Simulation summary

According to GGA-PBEsol, stibnite Sb2S3 [Pnma] has a static dielectric constant of 70.6. Measurements on it find a static permittivity of 15 (stibnite, in the basal plane, 298 K, at 1 kHz).
According to HSE, KOH [P21/c] has a volume of 14.2 Å³/atom. As measured, KOH (P21/c) has a volume of 14.04 Å³/atom (diffraction).
At the r2SCAN+rVV10 level, M-fergusonite samarium niobate shows a lattice constant a of 7.163 Å, a lattice constant b of 11.142 Å, a lattice constant c of 5.130 Å and a cell angle β of 131.42 degrees. Experiment gives SmNbO4 (C2/c) b = 11.18 Å (powder XRD, on the paper's own axes).
At the HSE level, chalcopyrite CdGeP2 [I-42d] shows a formation energy of -0.16 eV/atom. Experiment gives it a formation enthalpy of -97.2 kJ/mol.
At the GGA-PBE level, rhombohedral bismuth ferrite [R3c, no. 161] shows a lattice constant a of 5.620 Å and a lattice constant c of 14.035 Å. As measured, it has a = 5.574, c = 13.856 Å (rhombohedral perovskite, powder, calcined at 840 C, multiphase sample, XRD Rietveld).
At the HSE06+D3 level, europium iron garnet (Eu3Fe5O12) [Ia-3d, no. 230] shows an isotropic shear modulus of 79.0 GPa, an isotropic Young's modulus of 205 GPa, an isotropic Poisson's ratio of 0.296, an elastic constant C11 of 279 GPa, an elastic constant C12 of 112 GPa and an elastic constant C13 of 112 GPa. In experiments on it, the shear modulus is 74.5 GPa (garnet, 298 K, Hill average of single-crystal stiffnesses), the Young's modulus is 192.6 GPa (garnet, 298 K, Hill average of single-crystal stiffnesses), the Poisson's ratio is 0.293 (garnet, 298 K, Hill average of single-crystal stiffnesses), the C11 is 251 GPa (ultrasonic velocities) and the C12 is 107 GPa (ultrasonic velocities).
At the vdW-DF2 level, Ti3GeC2 [P63/mmc] shows a magnetic moment of 0.00 μB/atom.
At the optB86b-vdW level, orthorhombic iron diselenide shows a lattice constant a of 4.789 Å, a lattice constant b of 5.758 Å and a lattice constant c of 3.576 Å. Measurements on FeSe2 (Pnnm) find a = 4.788, b = 5.778, c = 3.582 Å (198 K, diffraction, on the paper's own axes).